Mg2Zn5O7 (space group C2/m, no. 12), In_Zn (site 1 of 3), 1 in 15 by HSE (remark: doubtful: it includes the strain energy of another functional's geometry) → ΔE_sub 1.86 eV
SnPtS2Se2 (space group Cm, no. 8) by TASK → direction-averaged hole mass mh (harmonic mean) 0.505 m_0
W13Cr3 (space group Amm2, no. 38), Hf_W (site 2 of 7), 1 in 26 by GGA-PBEsol → density of states within about 0.4 eV of the Fermi energy 0.554 states/eV per atom
CoNiSi (space group Pnma, no. 62), (001) surface plane, 3.5 Å film by HISS (remark: doubtful) → WF 4.03 eV
MgHg3Se2Te2 (space group Pmm2), P substituting for Se (next to 4 Hg), 1 in 8 by mBEEF → theoretical energy of the lowest unoccupied state relative to the highest occupied state 0.000 eV
Ni2Se3S, sheet by WC → theoretical energy of the lowest unoccupied state relative to the highest occupied state 0.126 eV
Cd2HgS3 (space group Cmc21, no. 36), (100) surface plane, 6.2 Å film by HSE → theoretical band gap Eg 2.55 eV
gamma-indium(II) selenide (space group R3m, no. 160), Li_In (site 2 of 2), 1 in 14 by HSE06+D3(BJ) (remark: doubtful: the step to a band edge, which was taken from another method's bands, may not hold here) → theoretical largest eigenvalue gap in the neighborhood of the Fermi level 0.243 eV; vs experiment: undoped InSe (R3m): band gap 1.26 eV (300 K, Photoluminescence)
V2MoAl (space group P42/mmc, no. 131), W_Mo, 25% W by rVV10 → density of states within about 0.4 eV of the Fermi energy 1.175 states/eV per atom
ZrPd5In4 (space group P4/mmm, no. 123), (101) surface plane, 6.5 Å film by GGA-PBEsol → E_surf 1.47 J m-2
BiAlTe3 (space group P21/m, no. 11), (001) surface plane, 21.4 Å film by GGA-PBEsol (remark: doubtful: the gap is so narrow that the bands may be crossed or inverted) → theoretical band gap Eg 0.04 eV
Pd3CuGa2 (space group P4/mmm, no. 123), (110) surface plane, 8.9 Å film by DFT-LDA → theoretical band gap Eg 0.00 eV